## Co3PtGeSi3 (R3), -2.4% biaxial strain in the (0001) plane
RPBE results
density of states within about 0.2 eV of the Fermi level: 0.449 states/eV per atom

## GeO₈Ti₃ (P3m1), +2% biaxial strain parallel to (112̄0)
rigid-ion Morse (force field) results
volume: 23.0 Å³ per atom

## ScMg2TaO6 (Fm-3m)
LDA results
formation energy: -2.82 eV per atom

## ReS₄Zr (P6̄m2), +0.5% biaxial strain parallel to (0001)
PBE+D3(BJ) results
volume: 19.6 Å³ per atom

## As₆Ga₃In₄P (R3m), -1.5% strain along the [0001] axis, no transverse cell relaxation
GGA-PBEsol results
energy relative to the unstrained cell: 2.191 meV/atom
uniaxial stress, positive in tension: -1.829 GPa

## S₃SeZr₂ (P3m1)
GW (G₀W₀@PBE) results
calculated smallest direct gap: 1.840 eV

## Al₃Cu₂Ni (Fmm2)
GGA-PBEsol results
density: 5.256 g/cm³
mean distance to the nearest neighbour: 2.422 Å
lattice constant a: 4.798 Å
lattice constant b: 8.743 Å
lattice constant c: 8.036 Å
mean distance from the Ni site to its 13 nearest neighbours: 2.836 Å

## Pb₈SiSn (Cm)
PBEsol+D3(BJ) results
density of states within about 0.2 eV of the Fermi level: 0.215 states/eV per atom

## BiO₃Ti (Pm3̄m), 8 GPa
SevenNet-l3i5 (machine-learned potential) results
volume: 11.8 Å³ per atom

## magnesium metagermanate (R32)
GGA-PBE results
elastic constant C33: 335.1 GPa
elastic constant C44: 92.66 GPa
Poisson's ratio (Hill average): 0.263
longitudinal speed of sound in a polycrystal: 7.888 km/s
transverse speed of sound in a polycrystal: 4.476 km/s
elastic Debye temperature: 688.0 K
experiment: MgGeO3 (ilmenite structure, R-3): longitudinal speed of sound 7.97 km/s (polycrystal), transverse speed of sound 4.21 km/s (polycrystal)

## C₂N₃Nb₄Ta (P6̄m2)
GGA-PBE results
density of states within about 0.2 eV of the Fermi level: 0.423 states/eV per atom

## AlAsGa₃P₃ (Cm), +1.5% biaxial strain parallel to (001)
HSE06@PBE results
calculated band gap: 1.92 eV

## GeSb₂SnTe₅ (Cm), +2% biaxial strain parallel to (010)
GGA-PBEsol results
lattice constant a: 13.75 Å
lattice constant b: 6.096 Å
lattice constant c: 9.679 Å
density: 6.130 g/cm³
mean distance to the nearest neighbour: 2.897 Å
shortest distance from Te to its first shell of neighbours: 2.817 Å
experiment: unstrained GeSb2SnTe5 (trigonal, P-3m1): density 6.46 g/cm³ (X-ray density)

## Cd₃HgSTe₃ (Pm)
PET-OMAD-S (machine-learned potential) results
shear modulus (Hill average): 13.12 GPa
Young's modulus (Hill average): 35.75 GPa
Poisson's ratio (Hill average): 0.363
longitudinal speed of sound in a polycrystal: 3.129 km/s
transverse speed of sound in a polycrystal: 1.452 km/s
elastic Debye temperature: 153.7 K

## Mo2SSe3 (P3m1), +1% biaxial strain in the (0001) plane
rev-vdW-DF2 results
volume: 20.1 Å³ per atom

## Pb2TiSnO6 (P4mm), -2.4% uniaxial strain along [001]
LDA results
calculated band gap: 2.45 eV

## Ge₅Si₃ (P3m1), uniaxially strained by -0.8% along [11̄00]
GGA-PBEsol results
volume: 21.7 Å³ per atom

## orthorhombic perovskite barium titanium oxide, +2.4% biaxial strain parallel to (001)
r²SCAN results
calculated smallest direct gap: 2.753 eV
experiment: unstrained BaTiO3 (tetragonal, P4mm): smallest direct gap 3.13 eV (single crystal, 298 K, from k^2 extrapolation, optical absorption edge)

## Bi₂GeTe₄, freestanding sheet
PW91 results
electron affinity: 4.18 eV

## B20 cobalt monosilicide
r²SCAN results
lowest optical phonon at the zone centre (negative if imaginary): 206.9 cm⁻¹

## FeMo₂ (P3̄m1), P3̄m1-type order, 67% pairs of dissimilar atoms
PET-OMat-S (machine-learned potential) results
volume: 14.4 Å³ per atom

## Cu₃Ni₃Sn₂ (R3̄m), 20 GPa
GGA-PBE results
lattice constant a: 4.100 Å
lattice constant c: 20.29 Å
density: 10.19 g/cm³
mean distance to the nearest neighbour: 2.504 Å
shortest distance from Sn to its first shell of neighbours: 2.500 Å
longest distance from Sn to its first shell of neighbours: 2.932 Å

## Ni₂Rh (P3̄m1)
r²SCAN results
density of states within about 0.2 eV of the Fermi level: 1.053 states/eV per atom
mean Fermi velocity: 3.677 10⁵ m/s
spin polarisation near the Fermi level: -64.14 %
largest spin moment on one atom: 0.879 μB

## MgS (Fm-3m), on the lattice of MgSe
B3LYP results
calculated smallest direct gap: 3.978 eV

## 24R-ZnS (R3m), +3% biaxial strain in the (11-20) plane, other dimensions held
Stillinger-Weber (force field) results
energy relative to the unstrained cell: 16.70 meV/atom
mean in-plane stress, positive in tension: 4.360 GPa

## N₂NbTa (P6̄m2)
r²SCAN results
density of states within about 0.4 eV of the Fermi level: 0.069 states/eV per atom

## AlN₄Sc₂Y (P2/m), uniaxially strained by -3% along [010]
GGA-PBEsol results
energy relative to the unstrained cell: 11.74 meV/atom
uniaxial stress, positive in tension: -11.09 GPa

## GeSi (Imm2)
LDA results
volume: 20.6 Å³ per atom

## Ge₃Ni₄Si (Pm)
GGA-PBE results
remark: doubtful: it includes the strain energy of another functional's geometry
formation energy: -0.32 eV per atom

## HfNbO₈V₂ (P2/m), +4.5% biaxial strain parallel to (001)
LDA results
magnetic moment: 0.25 μB per atom

## Co₁₀NiRh₅ (Pm)
PET-OMat-S (machine-learned potential) results
bulk modulus: 125 GPa

## CdSSeZn (R3m)
GGA-PBEsol results
calculated band gap: 1.06 eV
experiment: Cd0.5Zn0.5S0.5Se0.5 (wurtzite, P63mc): band gap 2.43 eV (film, 300 K, optical transmission)